Relaxed structures from a DFT study of interstitial Mo in ZnTe (F-43m)

They can include metastable forms and reference structures, such as a clean host or a free molecule. Learned potentials proposed many of the starting structures, and made any amorphous part.

A periodic cell (MoTe27Zn27, charge -2, net moment 2 μB), relaxed in DD-RSH-CAM:
55
Lattice="9.1221 0 -9.1221 0 9.1221 -9.1221 9.1221 9.1221 0" pbc="T T T"
Te 10.655 10.607 -16.732
Te 13.712 13.69 -16.737
Te 16.717 16.737 -16.715
Zn 6.105 9.144 -15.154
Zn 15.19 12.207 -15.134
Zn 12.339 15.301 -15.113
Te 10.841 13.464 -13.961
Te 10.72 7.67 -13.686
Te 16.892 13.651 -13.726
Te 7.614 10.671 -13.619
Te 13.649 10.743 -13.579
Te 13.874 16.732 -13.497
Zn 6.449 6.112 -12.151
Zn 15.177 9.201 -12.154
Zn 9.327 15.257 -12.221
Zn 9.201 3.056 -12.092
Zn 9.229 9.195 -12.141
Mo 11.854 15.217 -12.095
Zn 6.059 12.146 -12.007
Zn 12.229 12.416 -11.928
Te 4.435 10.53 -10.841
Te 10.72 4.571 -10.571
Te 13.687 7.625 -10.625
Te 10.677 10.737 -10.564
Te 16.75 10.662 -10.623
Te 7.65 13.745 -10.635
Te 13.926 13.979 -10.566
Te 7.756 7.728 -10.536
Zn 10.733 14.293 -10.051
Te 11.279 17.054 -10.093
Zn 5.859 9.093 -9.169
Zn 9.15 18.168 -9.202
Zn 6.112 3.107 -9.137
Zn 9.224 6.13 -9.051
Zn 12.153 9.139 -9.098
Zn 3.166 12.052 -9.147
Zn 6.09 15.2 -9.113
Zn 8.996 12.11 -8.987
Te 7.621 4.625 -7.577
Te 4.494 7.452 -7.646
Te 7.416 10.583 -7.609
Te 13.746 10.645 -7.617
Te 10.71 7.656 -7.484
Te 10.634 13.626 -7.536
Zn 9.044 2.955 -6.174
Zn 3.189 3.075 -6.076
Zn 0.074 6.164 -6.095
Zn 6.111 6.236 -6.065
Zn 3.217 9.152 -6.131
Zn 9.059 9.243 -6.094
Te 10.676 10.719 -4.589
Te 4.657 4.6 -4.523
Te 7.634 7.674 -4.467
Zn 10.945 8.301 -3.736
Zn 3.055 6.091 -3.043

A periodic cell (MoTe27Zn27, charge -3, net moment 1 μB), relaxed in DD-RSH-CAM:
55
Lattice="9.1221 0 -9.1221 0 9.1221 -9.1221 9.1221 9.1221 0" pbc="T T T"
Te 16.758 16.697 -16.779
Te 10.614 10.615 -16.733
Te 13.652 13.882 -16.587
Zn 15.15 18.079 -15.21
Zn 15.117 12.279 -15.094
Zn 12.169 15.559 -14.832
Te 10.909 13.278 -14.134
Te 10.714 7.669 -13.698
Te 7.51 10.576 -13.656
Te 16.919 13.668 -13.717
Te 13.643 10.769 -13.513
Te 13.96 16.93 -13.22
Zn 9.405 14.987 -12.355
Zn 9.191 9.192 -12.171
Mo 11.94 15.117 -12.249
Zn 6.536 6.157 -12.123
Zn 6.037 12.115 -12.032
Zn 12.081 12.507 -11.854
Te 13.726 7.604 -10.658
Te 4.408 10.629 -10.714
Te 16.762 10.642 -10.652
Te 7.654 13.7 -10.672
Te 10.727 4.576 -10.556
Te 10.651 10.698 -10.576
Te 7.806 7.766 -10.454
Te 13.976 14.079 -10.549
Te 11.291 17.071 -10.195
Zn 10.843 14.386 -10.097
Zn 15.199 12.219 -9.216
Zn 9.191 18.157 -9.244
Zn 5.869 9.124 -9.137
Zn 12.188 9.134 -9.15
Zn 6.088 15.137 -9.122
Zn 9.236 6.106 -9.007
Zn 8.996 12.093 -9.007
Zn 3.191 12.17 -8.989
Te 7.583 4.589 -7.604
Te 4.468 7.497 -7.63
Te 13.766 10.617 -7.642
Te 7.383 10.651 -7.557
Te 10.664 13.61 -7.597
Te 10.717 7.71 -7.516
Zn 8.941 2.911 -6.14
Zn 3.176 3.029 -6.099
Zn 0.108 6.141 -6.132
Zn 6.109 6.243 -6.096
Zn 3.215 9.218 -6.106
Zn 9.062 9.273 -6.109
Te 4.641 4.588 -4.553
Te 10.724 10.664 -4.552
Te 7.701 7.613 -4.483
Zn 10.854 8.161 -3.778
Zn 3.05 6.088 -3.051
Zn 6.098 9.168 -3.097
Zn 0.111 3.041 -2.977

A periodic cell (MoTe27Zn27, charge +4, net moment 2 μB), relaxed in DD-RSH-CAM:
55
Lattice="9.1221 0 -9.1221 0 9.1221 -9.1221 9.1221 9.1221 0" pbc="T T T"
Te 10.729 10.628 -16.711
Te 13.71 13.646 -16.739
Te 16.725 16.63 -16.731
Te 10.659 7.566 -13.671
Te 13.711 10.612 -13.716
Te 16.74 13.646 -13.712
Te 10.672 13.691 -13.657
Te 13.702 16.724 -13.696
Te 7.625 10.633 -13.602
Zn 6.312 6.091 -12.157
Zn 9.18 9.066 -12.16
Zn 12.166 11.947 -12.165
Mo 12.176 15.249 -12.168
Te 10.654 4.545 -10.654
Te 13.668 7.565 -10.664
Te 16.71 10.625 -10.738
Te 13.662 13.685 -10.672
Te 7.634 7.631 -10.598
Te 10.617 10.613 -10.616
Te 4.61 10.655 -10.601
Te 7.592 13.647 -10.618
Te 10.639 16.716 -10.641
Zn 9.175 6.069 -9.167
Zn 12.164 9.066 -9.178
Zn 6.114 9.14 -9.095
Zn 9.119 12.151 -9.116
Zn 8.912 0.219 -8.914
Zn 6.287 2.844 -8.934
Zn 3.052 6.091 -8.902
Te 7.609 4.625 -7.605
Te 4.61 7.629 -7.577
Te 10.606 7.629 -7.629
Te 13.606 10.631 -7.626
Te 7.608 10.657 -7.601
Te 10.621 13.647 -7.592
Zn 6.302 0.221 -6.298
Zn 8.938 2.847 -6.277
Zn 12.166 6.093 -6.301
Zn 3.043 3.076 -6.051
Zn 9.104 9.138 -6.107
Zn 6.091 12.15 -6.09
Zn 0.047 6.068 -6.042
Zn 6.043 6.066 -6.04
Zn 3.047 9.062 -6.031
Te 4.557 4.547 -4.556
Te 7.581 7.626 -4.609
Te 10.611 10.652 -4.606
Zn 0.041 3.074 -3.051
Zn 6.029 9.06 -3.053
Zn 3.048 0.24 -3.039
Zn 6.052 3.077 -3.038
Zn 3.043 6.052 -3.045
Zn 8.906 6.09 -3.046
Zn 3.048 3.075 -0.036
Zn 6.037 6.068 -0.048

A periodic cell (MoTe27Zn27, charge -4), relaxed in DD-RSH-CAM with forces of up to 0.11 eV/Å left:
55
Lattice="9.1221 0 -9.1221 0 9.1221 -9.1221 9.1221 9.1221 0" pbc="T T T"
Te 13.742 13.417 -16.95
Te 10.577 10.567 -16.759
Te 16.553 16.729 -16.656
Zn 18.06 15.119 -15.166
Zn 9.353 12.145 -15.053
Zn 15.291 12.223 -15.113
Te 10.535 14.198 -14.019
Te 13.942 16.117 -13.954
Te 10.592 7.608 -13.74
Te 7.576 10.672 -13.699
Te 13.655 10.707 -13.646
Te 16.623 13.737 -13.467
Zn 12.858 12.905 -12.443
Zn 11.899 17.706 -12.386
Zn 9.119 9.188 -12.172
Zn 15.204 9.167 -12.199
Zn 6.089 12.17 -12.062
Mo 12.099 15.239 -11.895
Zn 9.603 15.754 -11.799
Zn 5.212 7.071 -11.196
Te 4.536 10.416 -10.859
Te 10.657 10.823 -10.779
Te 10.676 4.507 -10.679
Te 13.665 7.627 -10.667
Te 16.843 10.602 -10.721
Te 7.69 13.754 -10.67
Te 7.675 7.629 -10.61
Zn 10.861 13.65 -10.396
Te 13.688 13.981 -9.818
Te 2.12 7.728 -9.744
Zn 6.245 3.038 -9.27
Zn 12.139 9.308 -9.253
Zn 3.036 11.898 -9.291
Zn 6.075 15.16 -9.153
Zn 9.038 18.012 -9.217
Zn 9.118 6.001 -9.103
Zn 6.036 9.135 -9.055
Zn 8.994 12.068 -9.014
Te 10.64 7.727 -7.79
Te 13.745 10.673 -7.666
Te 10.533 13.701 -7.601
Te 7.709 4.472 -7.512
Te 4.653 7.579 -7.47
Te 7.571 10.558 -7.489
Zn 12.235 6.036 -6.568
Zn 12.198 12.244 -6.216
Zn 3.086 9.15 -6.122
Zn 6.261 6.142 -6.018
Zn 9.195 9.083 -6.011
Zn 14.963 9.121 -5.91
Te 4.61 4.576 -4.575
Te 10.814 10.61 -4.611
Te 7.742 7.603 -4.365
Zn 9.193 12.146 -3.219
Zn 3.025 6.106 -3.097

A periodic cell (MoTe27Zn27, charge +4, net moment 4 μB), relaxed in DD-RSH-CAM:
55
Lattice="9.1221 0 -9.1221 0 9.1221 -9.1221 9.1221 9.1221 0" pbc="T T T"
Te 10.629 10.625 -16.736
Te 16.73 16.722 -16.73
Te 13.696 13.671 -16.64
Zn 12.128 9.13 -15.238
Te 10.655 7.586 -13.683
Te 7.592 10.643 -13.68
Te 13.684 10.724 -13.683
Te 10.727 13.674 -13.672
Mo 13.683 13.67 -13.684
Te 16.64 13.672 -13.696
Te 13.682 16.627 -13.684
Zn 9.121 9.129 -12.229
Zn 6.236 6.242 -12.009
Zn 11.996 12.014 -11.997
Te 10.656 4.546 -10.656
Te 13.684 7.585 -10.655
Te 4.562 10.643 -10.655
Te 7.595 13.668 -10.651
Te 13.67 13.67 -10.728
Te 7.688 7.669 -10.554
Te 10.566 10.544 -10.565
Te 16.734 10.627 -10.633
Te 10.635 16.722 -10.638
Zn 6.113 3.012 -9.117
Zn 9.123 6.011 -9.121
Zn 2.996 6.128 -9.103
Zn 6.01 9.129 -9.123
Zn 12.233 9.128 -9.12
Zn 9.123 12.222 -9.122
Te 10.558 7.666 -7.69
Te 7.677 10.544 -7.682
Te 7.588 4.546 -7.589
Te 4.558 7.586 -7.59
Te 13.681 10.643 -7.59
Te 10.65 13.669 -7.595
Zn 12.013 6.243 -6.236
Zn 6.252 12.013 -6.245
Zn 6.122 0.018 -6.118
Zn 9.12 3.014 -6.111
Zn 3.051 3.064 -6.074
Zn 0.023 6.129 -6.126
Zn 6.071 6.093 -6.073
Zn 9.126 9.128 -6.017
Te 4.561 4.55 -4.562
Te 7.589 7.586 -4.563
Te 10.652 10.644 -4.566
Zn 3.001 0.019 -3.003
Zn 0.005 3.013 -3.01
Zn 6.073 3.064 -3.049
Zn 3.051 6.092 -3.05
Zn 9.1 6.129 -2.996
Zn 6.12 9.124 -3.004
Zn 3.011 3.013 -0.002
Zn 6.128 6.127 -0.021
Zn 9.12 9.12 -0.001

A periodic cell (MoTe27Zn27, charge +2, net moment 4 μB), relaxed in DD-RSH-CAM:
55
Lattice="9.1221 0 -9.1221 0 9.1221 -9.1221 9.1221 9.1221 0" pbc="T T T"
Zn 12.138 12.15 -18.184
Te 10.671 10.579 -16.7
Te 16.714 16.756 -16.701
Te 13.711 13.661 -16.6
Zn 9.196 12.149 -15.225
Te 10.614 7.513 -13.664
Te 13.692 10.452 -13.675
Te 7.655 10.698 -13.66
Mo 13.695 13.629 -13.672
Te 10.779 13.661 -13.653
Te 16.61 13.659 -13.693
Te 13.697 16.894 -13.669
Zn 9.127 9.102 -12.213
Zn 6.14 6.319 -12.097
Zn 12.108 11.893 -12.072
Zn 18.197 12.149 -12.116
Zn 9.178 15.208 -12.103
Te 13.678 13.659 -10.745
Te 10.641 4.521 -10.627
Te 13.68 7.516 -10.603
Te 7.672 7.642 -10.57
Te 10.593 10.54 -10.573
Te 16.716 10.58 -10.646
Te 4.586 10.698 -10.596
Te 7.624 13.679 -10.626
Te 10.673 16.755 -10.645
Zn 6.132 3.028 -9.156
Zn 9.136 6.016 -9.109
Zn 0.011 9.112 -9.112
Zn 6.027 9.103 -9.118
Zn 12.238 9.103 -9.104
Zn 9.132 12.183 -9.113
Zn 6.139 15.206 -9.078
Zn 12.128 15.204 -9.146
Te 7.67 10.54 -7.654
Te 7.627 4.522 -7.595
Te 4.584 7.514 -7.623
Te 10.598 7.64 -7.649
Te 13.679 10.698 -7.628
Te 10.638 13.678 -7.601
Zn 6.138 0.136 -6.113
Zn 3.045 3.067 -6.073
Zn 6.102 6.034 -6.074
Zn 12.134 6.323 -6.119
Zn 3.007 8.976 -6.113
Zn 6.162 11.892 -6.147
Zn 9.087 15.207 -6.121
Zn 9.141 9.103 -6.012
Te 4.57 4.546 -4.552
Te 7.65 7.516 -4.561
Te 10.61 10.698 -4.564
Zn 3.006 0.136 -2.987
Zn 6.096 3.067 -3.03
Zn 3.043 6.033 -3.026
Zn 6.136 8.979 -2.989

A periodic cell (MoTe27Zn27, charge -1, net moment 3 μB), relaxed in DD-RSH-CAM with forces of up to 0.12 eV/Å left:
55
Lattice="9.1221 0 -9.1221 0 9.1221 -9.1221 9.1221 9.1221 0" pbc="T T T"
Zn 12.19 12.187 -18.2
Zn 15.186 15.206 -18.199
Te 10.631 10.683 -16.692
Te 13.77 13.617 -16.696
Te 16.713 16.739 -16.705
Zn 9.102 6.087 -15.189
Zn 12.187 9.207 -15.165
Zn 12.127 15.148 -15.107
Te 13.768 10.743 -13.763
Mo 13.843 13.588 -13.823
Te 16.742 13.621 -13.752
Te 10.664 7.609 -13.71
Te 7.574 10.626 -13.67
Te 13.665 16.776 -13.662
Te 10.443 13.735 -13.635
Zn 12.159 6.102 -12.151
Zn 9.13 9.114 -12.179
Zn 15.167 9.21 -12.178
Zn 18.232 12.177 -12.175
Zn 12.135 12.315 -12.173
Zn 15.148 15.164 -12.151
Zn 12.137 18.238 -12.14
Te 7.617 7.538 -10.697
Te 13.715 7.607 -10.654
Te 10.71 10.624 -10.714
Te 10.662 4.536 -10.646
Te 4.537 10.636 -10.63
Te 16.706 10.678 -10.632
Te 7.568 13.667 -10.597
Te 10.591 16.752 -10.605
Te 13.64 13.733 -10.504
Zn 6.058 9.042 -9.198
Zn 9.202 12.151 -9.203
Zn 9.098 0.054 -9.087
Zn 6.05 3.053 -9.098
Zn 2.974 6.119 -9.056
Zn 9.132 6.066 -9.127
Zn 12.177 9.111 -9.13
Te 7.761 10.459 -7.767
Te 7.578 4.569 -7.597
Te 10.706 7.529 -7.611
Te 4.529 7.632 -7.576
Te 13.669 10.631 -7.59
Te 10.607 13.668 -7.583
Zn 6.339 11.996 -6.301
Zn 3.03 3.042 -6.073
Zn 9.066 3.048 -6.06
Zn 6.067 6.108 -6.077
Zn 9.202 9.041 -6.07
Zn 15.175 9.119 -6.063
Te 4.553 4.564 -4.555
Te 7.561 7.646 -4.548
Te 10.635 10.63 -4.549
Zn 6.066 3.041 -3.025
Zn 9.014 6.137 -2.971

A periodic cell (MoTe27Zn27, charge +1, net moment 3 μB), relaxed in DD-RSH-CAM:
55
Lattice="9.1221 0 -9.1221 0 9.1221 -9.1221 9.1221 9.1221 0" pbc="T T T"
Te 13.677 13.679 -16.857
Te 10.658 10.639 -16.765
Te 16.695 16.713 -16.764
Zn 6.118 9.114 -15.208
Zn 12.153 9.187 -15.183
Zn 9.211 12.142 -15.186
Zn 18.18 15.239 -15.203
Te 10.633 7.604 -13.709
Te 7.624 10.647 -13.697
Te 13.679 10.781 -13.684
Te 16.643 13.637 -13.724
Te 10.792 13.656 -13.667
Te 13.656 16.706 -13.703
Mo 13.699 13.707 -13.645
Zn 9.104 9.101 -12.2
Zn 15.212 9.186 -12.188
Zn 18.185 12.131 -12.169
Zn 9.212 15.226 -12.176
Zn 6.056 6.117 -12.038
Zn 12.132 12.116 -11.888
Te 10.606 4.552 -10.706
Te 13.673 7.629 -10.707
Te 4.576 10.627 -10.693
Te 7.651 13.684 -10.7
Te 7.612 7.591 -10.633
Te 10.586 10.563 -10.59
Te 16.707 10.641 -10.607
Te 10.672 16.714 -10.603
Te 13.69 13.679 -10.445
Zn 6.029 9.09 -9.151
Zn 9.102 6.021 -9.14
Zn 12.204 9.107 -9.112
Zn 9.116 12.191 -9.124
Zn 9.12 18.236 -9.125
Zn 6.128 3.001 -8.999
Zn 3.006 6.118 -8.992
Te 10.584 7.611 -7.666
Te 7.635 10.556 -7.678
Te 7.649 4.551 -7.528
Te 4.574 7.629 -7.53
Te 13.662 10.614 -7.549
Te 10.59 13.672 -7.548
Zn 12.156 6.176 -6.253
Zn 6.152 12.111 -6.309
Zn 3.026 3.05 -6.057
Zn 9.124 9.111 -6.055
Zn 6.102 6.086 -6.049
Te 4.56 4.559 -4.562
Te 10.622 10.637 -4.557
Te 7.62 7.601 -4.532
Zn 6.1 3.053 -3.063
Zn 3.028 6.087 -3.067
Zn 12.126 9.12 -3.03
Zn 3.009 3.018 -0.096
Zn 6.103 6.106 -0.109

A periodic cell (MoTe27Zn27, charge +1, net moment 5 μB), relaxed in DD-RSH-CAM:
55
Lattice="9.1221 0 -9.1221 0 9.1221 -9.1221 9.1221 9.1221 0" pbc="T T T"
Te 13.67 13.681 -16.768
Te 10.649 10.635 -16.741
Te 16.711 16.716 -16.743
Zn 9.136 12.14 -15.215
Te 10.635 7.593 -13.699
Te 7.603 10.638 -13.69
Te 13.681 10.633 -13.683
Te 10.643 13.679 -13.686
Mo 13.685 13.685 -13.669
Te 16.727 13.685 -13.679
Te 13.685 16.737 -13.683
Zn 9.129 9.125 -12.203
Zn 9.136 15.223 -12.14
Zn 6.181 6.198 -12.044
Zn 12.081 12.082 -12.036
Te 10.637 4.551 -10.671
Te 13.673 7.593 -10.663
Te 4.565 10.639 -10.666
Te 7.606 13.673 -10.658
Te 7.664 7.654 -10.575
Te 10.602 10.591 -10.596
Te 16.719 10.636 -10.629
Te 13.7 13.685 -10.599
Te 10.657 16.717 -10.627
Zn 6.101 3.021 -9.08
Zn 9.125 6.017 -9.121
Zn 3.029 6.093 -9.082
Zn 6.027 9.126 -9.12
Zn 12.211 9.12 -9.122
Zn 9.119 12.199 -9.121
Zn 9.124 18.241 -9.122
Te 10.589 7.641 -7.66
Te 7.604 4.552 -7.578
Te 4.569 7.591 -7.583
Te 7.635 10.595 -7.646
Te 13.675 10.64 -7.585
Te 10.638 13.671 -7.59
Zn 12.078 6.182 -6.194
Zn 6.161 12.087 -6.199
Zn 6.102 0.007 -6.099
Zn 3.037 3.045 -6.066
Zn 6.09 6.084 -6.059
Zn 3.027 9.122 -6.095
Zn 9.117 9.123 -6.051
Zn 9.113 15.222 -6.107
Te 4.56 4.556 -4.563
Te 10.637 10.638 -4.562
Te 7.609 7.595 -4.55
Zn 6.087 3.047 -3.057
Zn 3.035 6.084 -3.061
Zn 6.099 9.124 -3.027
Zn 12.14 9.129 -3.03
Zn 9.11 12.138 -3.033
Zn 3.022 3.023 -0.043
Zn 6.093 6.094 -0.04

A periodic cell (MoTe27Zn27, charge +2, net moment 4 μB), relaxed in HSE06 with forces of up to 0.10 eV/Å left:
55
Lattice="9.1221 0 -9.1221 0 9.1221 -9.1221 9.1221 9.1221 0" pbc="T T T"
Zn 12.135 12.141 -18.19
Te 10.669 10.579 -16.701
Te 16.719 16.757 -16.705
Te 13.71 13.659 -16.62
Zn 9.188 12.14 -15.229
Te 10.617 7.517 -13.664
Te 13.691 10.436 -13.676
Te 7.652 10.691 -13.658
Mo 13.695 13.635 -13.672
Te 10.758 13.659 -13.655
Te 16.631 13.657 -13.691
Te 13.697 16.907 -13.669
Zn 9.129 9.103 -12.209
Zn 6.125 6.308 -12.112
Zn 12.125 11.906 -12.09
Zn 18.205 12.139 -12.112
Zn 6.099 12.19 -12.15
Zn 9.172 15.216 -12.099
Te 13.678 13.657 -10.725
Te 10.638 4.522 -10.623
Te 13.681 7.519 -10.605
Te 7.655 7.63 -10.587
Te 10.611 10.555 -10.59
Te 16.717 10.579 -10.646
Te 4.588 10.691 -10.599
Te 7.627 13.678 -10.622
Te 10.668 16.756 -10.642
Zn 6.135 3.018 -9.151
Zn 9.136 6.023 -9.109
Zn 0.011 9.116 -9.112
Zn 6.031 9.103 -9.116
Zn 12.235 9.104 -9.106
Zn 9.132 12.177 -9.113
Zn 6.143 15.214 -9.082
Zn 12.123 15.213 -9.141
Te 7.629 4.522 -7.599
Te 4.583 7.517 -7.621
Te 10.615 7.628 -7.633
Te 7.653 10.555 -7.636
Te 13.678 10.69 -7.625
Te 10.636 13.677 -7.605
Zn 6.14 0.135 -6.115
Zn 3.045 3.068 -6.074
Zn 6.103 6.034 -6.075
Zn 12.149 6.313 -6.104
Zn 3.005 8.977 -6.115
Zn 6.145 11.906 -6.129
Zn 9.094 15.215 -6.125
Zn 9.139 9.103 -6.015
Te 4.571 4.545 -4.552
Te 7.647 7.519 -4.561
Te 10.614 10.69 -4.566
Zn 3.005 0.134 -2.984
Zn 3.042 6.034 -3.024
Zn 6.138 8.98 -2.987

A periodic cell (MoTe27Zn27, charge +1, net moment 5 μB), relaxed in HSE06:
55
Lattice="9.1221 0 -9.1221 0 9.1221 -9.1221 9.1221 9.1221 0" pbc="T T T"
Te 13.671 13.68 -16.78
Te 10.643 10.632 -16.737
Te 16.718 16.718 -16.74
Zn 9.123 12.136 -15.221
Te 10.639 7.594 -13.693
Te 7.603 10.638 -13.687
Te 13.681 10.61 -13.683
Te 10.617 13.678 -13.687
Mo 13.684 13.686 -13.669
Te 16.75 13.684 -13.681
Te 13.685 16.756 -13.684
Zn 9.128 9.125 -12.202
Zn 6.169 6.185 -12.062
Zn 12.085 12.09 -12.051
Te 10.639 4.554 -10.663
Te 13.677 7.593 -10.662
Te 4.566 10.639 -10.659
Te 7.603 13.674 -10.656
Te 7.649 7.64 -10.593
Te 10.609 10.6 -10.606
Te 16.723 10.631 -10.633
Te 13.697 13.683 -10.586
Te 10.646 16.718 -10.631
Zn 6.109 3.016 -9.084
Zn 9.124 6.028 -9.121
Zn 3.023 6.102 -9.086
Zn 0.001 9.12 -9.122
Zn 6.035 9.125 -9.12
Zn 12.207 9.12 -9.124
Zn 9.12 12.199 -9.122
Te 7.605 4.554 -7.584
Te 4.567 7.593 -7.586
Te 10.599 7.633 -7.647
Te 7.63 10.602 -7.637
Te 13.676 10.638 -7.59
Te 10.64 13.672 -7.593
Zn 12.086 6.176 -6.178
Zn 6.159 12.094 -6.184
Zn 6.108 0.016 -6.105
Zn 3.039 3.047 -6.069
Zn 0.004 6.106 -6.109
Zn 6.088 6.083 -6.065
Zn 3.021 9.115 -6.1
Zn 9.117 9.122 -6.047
Te 4.561 4.558 -4.562
Te 7.604 7.593 -4.553
Te 10.639 10.637 -4.562
Zn 6.085 3.047 -3.054
Zn 3.037 6.083 -3.057
Zn 3.015 0.015 -3.021
Zn 9.122 6.105 -3.017
Zn 6.102 9.115 -3.023
Zn 9.123 12.136 -3.025
Zn 3.017 3.018 -0.038
Zn 6.098 6.101 -0.037
